First-principles data

- trigonal ordered Hf1.5Ti0.5BiAs in P3m1: DFT (r2SCAN) density of states within about 0.2 eV of the Fermi level 0.283 states/eV per atom, shear modulus (Hill average) 59.12 GPa, Young's modulus (Hill average) 150.4 GPa, elastic constant C11 159.9 GPa, elastic constant C12 76.11 GPa, elastic constant C13 85.85 GPa
- monoclinic CuLiRbAs in P21/m, +1% biaxial strain in the (001) plane: DFT-PBEsol theoretical band gap 0.46 eV
- hexagonal GaRbAsH in P63mc, on the lattice of RbAlAsH: MACE-MPA-0+D3(BJ) (machine-learned potential) bulk modulus 35 GPa
- orthorhombic lithium metasilicate (Li2SiO3) in Cmc21, +1.2% uniaxial strain along [010]: DFT-PBEsol volume 9.9 Å³/atom [observed: unstrained Li2SiO3 (Cmc21): volume = 9.84 Å³/atom (diffraction)]
- Zr4Pt2NiPd in Pm, -0.8% biaxial strain in the (001) plane: DFT (r2SCAN) volume 18.4 Å³/atom
- triclinic ordered Hf0.75Zr0.25O2 in P-1: hybrid DFT (HSE06) formation energy -3.60 eV/atom
- tetragonal ScHf2Mg2 in I4/mmm, on the lattice of Mg2Hf2Ti: DFT (r2SCAN) density of states within about 0.2 eV of the Fermi level 0.982 states/eV per atom
- tetragonal GaTi3 in I4/mmm, +1% biaxial strain in the (001) plane: WC density of states within about 0.2 eV of the Fermi level 0.977 states/eV per atom, mean Fermi velocity 2.440 10⁵ m/s
- trigonal In2Au2Cu in P-3m1: DFT-PBEsol density of states within about 0.2 eV of the Fermi level 0.230 states/eV per atom
- monoclinic TiZr4InN4 in Cm: BEEF-vdW (remark: doubtful: it includes the strain energy of another functional's geometry) formation energy -0.79 eV/atom
- rhombohedral AlNaS2 in R-3m: DFT-PBEsol (remark: doubtful: the cell is unstable against strain in DFT) elastic constant C11 100.6 GPa, elastic constant C12 28.84 GPa, elastic constant C13 16.13 GPa, elastic constant C33 176.6 GPa, elastic constant C44 -24.00 GPa
- tetragonal Pb3Ge7 in I-4m2: PET-OMat-S (machine-learned potential) formation energy 0.13 eV/atom